Computed values

* Nd2 S5 Th1 [Pnma, No. 62]: HSE (remark: 4f levels left out) calculated minimum vertical gap between the valence and conduction bands 2.24 eV, bandgap calculated with spin–orbit coupling (SOC) 2.16 eV, calculated lowest direct bandgap including spin-orbit interaction 2.16 eV
* C₁₁H₁₉NO₅ [P2₁, No. 4]: HSE calculated minimum vertical gap between the valence and conduction bands 6.37 eV, bandgap calculated with spin–orbit coupling (SOC) 6.37 eV
* Ag2 Pu1 Rb2 Se4 [C2/m, No. 12]: HSE calculated minimum vertical gap between the valence and conduction bands 0.91 eV
* Ba2GeSi3O10 [P21]: HSE calculated minimum vertical gap between the valence and conduction bands 6.20 eV, bandgap calculated with spin–orbit coupling (SOC) 6.10 eV
* Au1 In5 Se8 [C2, No. 5]: HSE calculated minimum vertical gap between the valence and conduction bands 0.73 eV, bandgap calculated with spin–orbit coupling (SOC) 0.68 eV, calculated lowest direct bandgap including spin-orbit interaction 0.68 eV
* β-SrCN2 [R-3m]: GW (G₀W₀@r²SCAN) calculated minimum vertical gap between the valence and conduction bands 6.48 eV, Z(VBM) 0.80, Z factor at the conduction band edge 0.86, bandgap calculated with spin–orbit coupling (SOC) 5.50 eV, calculated lowest direct bandgap including spin-orbit interaction 6.48 eV
* Fe1 K2 P2 S6 [P2₁/c, No. 14]: HSE calculated minimum vertical gap between the valence and conduction bands 3.45 eV
* B4 Dy1 W1 [Pbam, No. 55]: HSE (remark: 4f levels left out) calculated minimum vertical gap between the valence and conduction bands 0.53 eV
* Ge1 Pb3 Se4 [R3m, No. 160]: HSE calculated minimum vertical gap between the valence and conduction bands 0.75 eV, bandgap calculated with spin–orbit coupling (SOC) 0.40 eV, calculated lowest direct bandgap including spin-orbit interaction 0.40 eV
* Cs1 Ga1 Ge1 Se3 [Cmcm, No. 63]: HSE calculated minimum vertical gap between the valence and conduction bands 1.41 eV, bandgap calculated with spin–orbit coupling (SOC) 1.00 eV
* Ac2 Ca1 Ce1 P4 [P2/m, No. 10]: HSE calculated minimum vertical gap between the valence and conduction bands 0.41 eV, bandgap calculated with spin–orbit coupling (SOC) 0.34 eV, calculated lowest direct bandgap including spin-orbit interaction 0.34 eV
* Tl3Nd2YTe6 [C2/m]: r²SCAN+rVV10 (remark: 4f levels left out) calculated minimum vertical gap between the valence and conduction bands 1.49 eV, bandgap calculated with spin–orbit coupling (SOC) 0.61 eV, calculated lowest direct bandgap including spin-orbit interaction 1.31 eV
* Ca1 N4 Sc2 Si1 [Cmcm, No. 63]: HSE calculated minimum vertical gap between the valence and conduction bands 2.60 eV, bandgap calculated with spin–orbit coupling (SOC) 2.19 eV
* Er1 Na2 Pm1 Te4 [P2/m, No. 10]: HSE (remark: 4f levels left out) calculated minimum vertical gap between the valence and conduction bands 1.73 eV, bandgap calculated with spin–orbit coupling (SOC) 1.43 eV, calculated lowest direct bandgap including spin-orbit interaction 1.43 eV
* K2Au2P2Se6 [C2/m]: HSE calculated minimum vertical gap between the valence and conduction bands 1.88 eV, bandgap calculated with spin–orbit coupling (SOC) 1.74 eV, calculated lowest direct bandgap including spin-orbit interaction 1.86 eV [measured: band gap = 1.93 eV (powder, 295 K, diffuse reflectance absorption edge)]
* F5 Fe4 O3 [Pc, No. 7]: HSE calculated minimum vertical gap between the valence and conduction bands 1.62 eV
* C₃₀H₂₄Cl₆N₄O₈Zn₂ [P1̄, No. 2]: HSE calculated minimum vertical gap between the valence and conduction bands 2.90 eV, bandgap calculated with spin–orbit coupling (SOC) 2.89 eV
* C₂₆H₂₈Cl₂N₄O₂RuS₂ [C2, No. 5]: HSE calculated minimum vertical gap between the valence and conduction bands 3.12 eV, bandgap calculated with spin–orbit coupling (SOC) 3.00 eV
* Mn1 Na1 O6 Te1 [P3̄1c, No. 163]: r²SCAN calculated minimum vertical gap between the valence and conduction bands 0.12 eV, bandgap calculated with spin–orbit coupling (SOC) 0.08 eV
* RbSrBrCl2 [P4/mbm]: HSE calculated minimum vertical gap between the valence and conduction bands 6.02 eV, bandgap calculated with spin–orbit coupling (SOC) 5.95 eV
* Mo1 S6 Se2 Ta3 [Imm2, No. 44]: HSE calculated minimum vertical gap between the valence and conduction bands 0.36 eV
* K2P3 [Fmmm]: r²SCAN+rVV10 calculated minimum vertical gap between the valence and conduction bands 0.87 eV
* I4 In1 Mn1 Tl1 [P2₁/m, No. 11]: HSE calculated minimum vertical gap between the valence and conduction bands 3.10 eV, bandgap calculated with spin–orbit coupling (SOC) 2.82 eV
* Zn2AlAsO6 [C2/c]: HSE calculated minimum vertical gap between the valence and conduction bands 4.39 eV, bandgap calculated with spin–orbit coupling (SOC) 4.31 eV